LDA gives Pt3LiPd [P21/m] (remark: doubtful: it includes the strain energy of another functional's geometry) a ΔH_f of -0.28 eV/atom.

PBE predicts that zinc blende ZnSe (+1% (111) biaxial strain) (remark: doubtful) has a static k value of 11.1. Measurements on unstrained ZnSe (zincblende, F-43m) find a static permittivity of 9.2.

PET-MAD-S 1.6 (machine-learned potential) gives TaSi3C2Ge2 [P3m1] (remark: without LO-TO splitting) a maximum zone-center phonon frequency (no LO-TO splitting) of 737 1/cm.

GFN1-xTB (tight binding) gives β-CuCl a mean atomic volume of 20.9 A^3/atom. Measurements on it find a volume of 21.25 Å³/atom (diffraction).

PET-MAD-S 1.6 (machine-learned potential) gives Ga2S2Se [Imm2] (+2.4% (100) biaxial strain) an energy relative to the unstrained structure of 6.330 meV atom⁻¹ and a mean in-plane normal stress in the tension-positive convention of 1.722 GPa.

PBEsol predicts that Fe3Co2Ni7 [Amm2] (uniaxially strained by +2% along [001], zero transverse strain) has a density of states within about 0.4 eV of the Fermi energy of 0.836 states/eV per atom, a spin polarization near E_F of -52.26 %, a largest local spin magnetic moment μ_spin of 2.773 Bohr magnetons and a uniaxial stress σ (positive in tension) of 7.341 GPa.

r2SCAN predicts that Sr2HfPbO6 [Fm-3m] has a ΔH_f of -2.79 eV/atom.

r2SCAN gives a sheet of HSnPO3 (uniaxial strain of +0.75% in the sheet plane, transverse to the shortest primitive vector) a m_h* (harmonic average over directions) of 1.833 m_0, an energy relative to the unstrained structure of -0.095 meV atom⁻¹ and a uniaxial stress as force per unit width (positive for tension) of 0.067 N/m.

PBEsol gives Sc2InGaO6 [R3] a Voigt–Reuss–Hill shear modulus of 76.44 GPa, a Young's modulus (Voigt–Reuss–Hill average) of 201.5 GPa, an elastic constant C11 of 315.5 GPa, an elastic constant C12 of 156.8 GPa and an elastic constant C13 of 121.0 GPa.

LDA gives SiGe [P3m1] a compression modulus of 86 GPa.

PBEsol+SOC predicts that a sheet of HfSnSSe3 has a vacuum work function of 5.84 eV.

HSE06@PBE predicts that Tl6WO6 [R-3] has a calculated lowest direct bandgap of 2.619 eV.

LDA predicts that Co9S8 [Fm-3m] has a density of states within about 0.4 eV of the Fermi energy of 0.412 states/eV per atom.

PBE+D3 gives Zn2SSe [R3m] a calculated band gap of 1.51 eV.

PET-OMat-S (machine-learned potential) predicts that NaNbO3 [Amm2] has a mean atomic volume of 13.1 A^3/atom. In experiments on NaNbO3 (Pbcm), the volume is 11.89 Å³/atom (diffraction).

PW91 predicts that Ti4AlInN2 [P-6m2] has a calculated band gap of 0.00 eV.

PBE gives KCdWNbO6 [F-43m] a ΔH_f of -2.03 eV/atom.

r2SCAN predicts that KNbO3 [P4mm] has a lowest zone-center optical phonon frequency (negative if imaginary) of -122.9 1/cm, a ⟨ε_∞⟩ of 5.077, an orientationally averaged refractive index in the long-wavelength limit of 2.253 and a double refraction (n_e − n_o) of -0.220. In the lab, KNbO3 (Amm2) shows an electronic permittivity of 4.69, a refractive index of 2.33 (at 633 nm) and a size of the birefringence of 0.1478 (single crystal).

HSE06 gives a sheet of TlGaSSe (remark: doubtful) a CBM depth below vacuum of 4.93 eV.

rSCAN gives AlB2-type HfB2 [P6/mmm] a mean atomic volume of 9.9 A^3/atom. Measurements on HfB2 (P6/mmm) find a volume of 9.90 Å³/atom (diffraction).

EAM (force field) gives TiTa [P-6m2] a mean atomic volume of 17.7 A^3/atom.

SevenNet-0 (machine-learned potential) predicts that WMoO6 [P21/m] (-1.5% biaxial strain in the (001) plane, other dimensions held) has an energy relative to the unstrained structure of 7.139 meV atom⁻¹ and a mean in-plane normal stress in the tension-positive convention of -5.530 GPa.

MACE-MPA-0 (machine-learned potential) gives MnFe2 [C2/m] a compression modulus of 128 GPa.

HSE06@PBE predicts that Al2Ga6Te3Se3S2 [Pm] has a calculated lowest direct bandgap of 1.603 eV.